DFT results

r2SCAN+rVV10 gives the AgCdSb (110) surface [F-43m, No. 216] a surface formation energy of 0.70 J/m².
HSE06 with spin-orbit coupling gives Ga3AsTeSe2 [Cm, No. 8] a bandgap calculated using HSE06 with SOC of 1.42 eV, a spin splitting at the top of the valence band with the HSE06 hybrid functional of 1 meV, a linear-in-k spin-splitting parameter of the valence band edge from HSE06 of 0.31 eV Å, a relative weight of the Rashba component in the HSE06 valence-band-edge spin texture of 71 %, a uniaxial share of the spin texture around the valence band maximum, calculated with HSE06 of 91 % and an overall uniaxial spin fraction at the valence band maximum in HSE06 of 89 %.
r2SCAN+U predicts that LiMnVF6 [P321, No. 150] has a mass density of 3.70 g/cc and a decomposition energy ΔEd (compound minus competing phases) of -13 meV per atom. Experimentally, it has a density of 3.705 g/cm³ (trigonal, LiMnGaF6 type, X-ray density).
r2SCAN gives Ti3Au [Cmcm, No. 63] a mass density of 8.34 g/cc, a decomposition energy ΔEd (compound minus competing phases) of 100 meV per atom, an E_coh of 4.66 eV per atom and a density of states at the Fermi level of 0.68 per eV per atom.
r2SCAN predicts that Bi5O2S5 [C2/m, No. 12] has a current spin polarisation (positive for majority spin) of 0.00 %, a smallest principal plasma frequency of 1.44 eV, a plasma frequency maximized over polarization directions of 2.05 eV, a bulk resistivity times mean free path, ρ0λ of 60.9 10⁻¹⁶ Ω m², a ρ0λ along the optimal transport axis of 48.1 10⁻¹⁶ Ω m² and a highest ρλ among the transport axes of 77.7 10⁻¹⁶ Ω m².
an independent-particle absorption spectrum (r2SCAN, shifted to HSE06's gap) gives cubic Sc2O3 [Ia-3] a theoretical absorption onset relative to the band gap of 0.55 eV, a 589 nm birefringence of 0.000 and a n at 589 nm of 2.01. Measurements on it find a refractive index of 1.994 (at 589 nm).
r2SCAN+rVV10 gives TaNi4Al3 [P4/mmm, No. 123] a total magnetic moment per atom of 0.00 μ_B/atom.
HSE06+D3 predicts that rhombohedral cadmium titanate has a theoretical lowest direct bandgap of 4.85 eV, a mass density of 6.02 g/cc and a decomposition energy ΔEd (compound minus competing phases) of -29 meV per atom. When it is measured, the density is 5.8 g/cm³ (ilmenite). When CdTiO3 (R-3) is measured, the band gap is 4.0 eV (film, 151.04 nm, UV-Vis transmission).